Calculated properties

* Cs2CaH2Cl2 in P4/mmm, on the lattice of Rb2CaH2Cl2: r²SCAN+rVV10 orientationally averaged effective hole mass (harmonic average) 2.784 m0
* Rb2TaNbO6 in No. 25: PBEsol (remark: doubtful) orientationally averaged effective hole mass (harmonic average) 1.550 m0
* BaSnF6 (barium hexafluorostannate) in No. 10: r2SCAN (remark: doubtful) orientationally averaged effective hole mass (harmonic average) 0.840 m0
* Zn2SnGeO6 in No. 146, -1.6% (0001) biaxial strain: vdW-DF-cx (remark: doubtful) orientationally averaged effective hole mass (harmonic average) 2.201 m0
* InGa2Al3N6 in No. 156: PBEsol orientationally averaged effective hole mass (harmonic average) 0.734 m0
* In2ClBr, sheet: WC orientationally averaged effective hole mass (harmonic average) 0.725 m0
* SnSSe in No. 164, +1% (0001) biaxial strain: r²SCAN+rVV10 orientationally averaged effective hole mass (harmonic average) 0.626 m0
* Sc2PbZrO6 in Pmn21, +1.5% uniaxial strain along [100]: PBE orientationally averaged effective hole mass (harmonic average) 2.048 m0, E_strain 1.204 meV atom⁻¹, uniaxial tensile stress (negative in compression) 2.225 GPa
* HfSnS3Se in P3m1: PBEsol orientationally averaged effective hole mass (harmonic average) 0.301 m0
* Sn2BiTaO6 in No. 148: LAK orientationally averaged effective hole mass (harmonic average) 0.605 m0
* InBN2 in R3m: r²SCAN+SOC orientationally averaged effective hole mass (harmonic average) 0.361 m0
* orthorhombic GeS in Pnma, -0.5% biaxial strain in the (100) plane: LDA orientationally averaged effective hole mass (harmonic average) 0.479 m0; vs measured: unstrained GeS (orthorhombic layered, Pnma): hole mass = 1.59 m_e (along b, 77 K, ARPES)
* Hf3ZrO8 in No. 115, +2% (100) biaxial strain: PBE orientationally averaged effective hole mass (harmonic average) 1.303 m0, E_strain 6.115 meV atom⁻¹, average of the two in-plane principal stresses (tension taken as positive) 4.321 GPa
* HfTi3O8 in No. 71: PBE orientationally averaged effective hole mass (harmonic average) 2.571 m0
* Ge3HfO8 in Immm, -1.5% uniaxial strain along [010]: PBE orientationally averaged effective hole mass (harmonic average) 1.615 m0, E_strain 2.307 meV atom⁻¹, uniaxial tensile stress (negative in compression) -4.672 GPa
* In6AlP5As2 in R3m, +3% biaxial strain in the (0001) plane, other dimensions held: LAK orientationally averaged effective hole mass (harmonic average) 0.220 m0
* SiAs2O7 in P63/m: PBE orientationally averaged effective hole mass (harmonic average) 2.816 m0
* NaLiNb2O6 in No. 146, -1% (0001) biaxial strain: PBE orientationally averaged effective hole mass (harmonic average) 2.417 m0
* AlBN2 in No. 25, P = 3 GPa: r2SCAN orientationally averaged effective hole mass (harmonic average) 1.266 m0
* CsPbI3 (caesium lead triiodide) in No. 140: PBEsol orientationally averaged effective hole mass (harmonic average) 0.184 m0
* H4MnO2BrCl in Cm: PBE (remark: doubtful) orientationally averaged effective hole mass (harmonic average) 2.038 m0
* Sr2TiPbO6 in P4/mmm: revPBE (remark: doubtful: the gap is so narrow that the bands may be inverted) orientationally averaged effective hole mass (harmonic average) 0.550 m0
* α-quartz beryllium difluoride in No. 152: PBEsol (remark: doubtful) orientationally averaged effective hole mass (harmonic average) 7.146 m0
* CdMgSSe in No. 156, uniaxially strained by +1.5% along [1-100]: PBE+D4 orientationally averaged effective hole mass (harmonic average) 0.408 m0
* K3Na2Br5 in No. 139: r2SCAN orientationally averaged effective hole mass (harmonic average) 1.470 m0
* W4S5Se3 in No. 6, +0.5% (001) biaxial strain: PBE+D3(BJ) orientationally averaged effective hole mass (harmonic average) 0.686 m0, E_strain 0.708 meV atom⁻¹, average of the two in-plane principal stresses (tension taken as positive) 1.350 GPa
* YAl5N6 in No. 164: r2SCAN orientationally averaged effective hole mass (harmonic average) 0.492 m0
* BaCaZr2O6 in No. 123, in the SrCaZr2O6 lattice: PBE (remark: doubtful) orientationally averaged effective hole mass (harmonic average) 1.261 m0
* Mo4SSe7 in No. 6, +3% (001) biaxial strain: LDA orientationally averaged effective hole mass (harmonic average) 0.755 m0
* Cu4In3GaO8 in P2/m: LDA (remark: doubtful: the gap is so narrow that the bands may be inverted) orientationally averaged effective hole mass (harmonic average) 1.401 m0
* Mg2GeTiO6 in No. 9, in the Mg2GeSiO6 lattice: PBE orientationally averaged effective hole mass (harmonic average) 3.232 m0
* cubic perovskite calcium titanium trioxide: r2SCAN (remark: doubtful) orientationally averaged effective hole mass (harmonic average) 1.167 m0